Calculated properties

compound; space group; case; method; remark; V/N [Å³/atom]; expt.
epsilon-dititanium nitride; No. 136; -; CHGNet 0.3.0 (machine-learned potential); -; 12.3; volume = 12.37 Å³/atom (diffraction)
tetragonal ordered Mg0.5Zn0.5F2; No. 109; -; PBEsol; -; 11.3; -
body-centered cubic niobium; -; -2% uniaxial strain parallel to [110]; PET-OMAD-S (machine-learned potential); -; 17.5; unstrained Nb (Im-3m): volume = 18.56 Å³/atom (diffraction)
WC-type NbN; P-6m2; -1% uniaxial strain along [11-20]; CHGNet 0.3.0 (machine-learned potential); -; 11.1; unstrained NbN (P-6m2): volume = 10.44 Å³/atom (diffraction)
cubic NaPF6 (sodium hexafluorophosphate); No. 225; biaxially strained by +3% in the (001) plane; r2SCAN; doubtful; 15.1; unstrained NaPF6 (Fm-3m): volume = 13.79 Å³/atom (diffraction)
defect chalcopyrite CdGa2Se4; I-4; -; PBEsol; -; 25.3; volume = 25.28 Å³/atom (diffraction)
tetragonal TiSiRu2; No. 123; -; PET-OMAD-S (machine-learned potential); -; 13.1; -
hexagonal ordered Si0.5Sn0.5; No. 187; biaxially strained by -1.6% in the (0001) plane; GFN1-xTB (tight binding); -; 26.8; -
hexagonal CuCaP; No. 194; -; r2SCAN; -; 18.3; -
face-centered cubic aluminum; -; -; MS2; -; 16.2; volume = 16.60 Å³/atom (diffraction)
NaCl-type calcium sulfide; -; biaxially strained by +0.8% in the (111) plane; PBEsol; -; 22.6; unstrained CaS (Fm-3m): volume = 23.03 Å³/atom (diffraction)
tetragonal MoTiC; No. 109; -; optB88-vdW; -; 13.0; -
diamond (carbon); -; pressurized to 6 GPa; PBEsol; -; 5.6; C (Fd-3m) at ambient pressure: volume = 5.67 Å³/atom (303 K, diffraction)
trigonal WTiC; No. 156; -; r2SCAN; -; 12.5; -
tetragonal Ru2BaP2; No. 139; -; r2SCAN; -; 19.9; -
B2NP; P-4m2; -; PBE; -; 8.8; -
tetragonal Al3AsSb2; No. 119; -; PET-OMat-S (machine-learned potential); -; 27.9; -
hexagonal close-packed titanium; -; pressurized to 1.5 GPa; GFN1-xTB (tight binding); -; 18.1; Ti (P63/mmc) at ambient pressure: volume = 17.64 Å³/atom (diffraction)
rock-salt calcium oxide; -; -1.5% uniaxial strain parallel to [001]; PET-MAD-S 1.6+D3(BJ) (machine-learned potential); -; 13.5; unstrained CaO (Fm-3m): volume = 13.94 Å³/atom (298 K, diffraction)
cubic Laves phase LaPt2; -; -; r2SCAN; -; 19.9; volume = 19.63 Å³/atom (diffraction)
marcasite-type RuAs2; Pnnm; at 6 GPa; PET-OMat-S+D3(BJ) (machine-learned potential); -; 16.1; RuAs2 (Pnnm) at ambient pressure: volume = 16.61 Å³/atom (diffraction)
hexagonal close-packed yttrium; -; biaxially strained by +1.5% in the (11-20) plane; MEAM (force field); -; 33.8; unstrained Y (P63/mmc): volume = 33.01 Å³/atom (diffraction)
L21 AlCu2Ti; -; pressurized to 16 GPa; EAM (force field); -; 12.7; AlCu2Ti (Fm-3m) at ambient pressure: volume = 13.66 Å³/atom (diffraction)
akimotoite (magnesium metasilicate); No. 148; pressurized to 6 GPa; PET-OMAD-S (machine-learned potential); -; 8.6; MgSiO3 (R-3) at ambient pressure: volume = 8.75 Å³/atom (diffraction)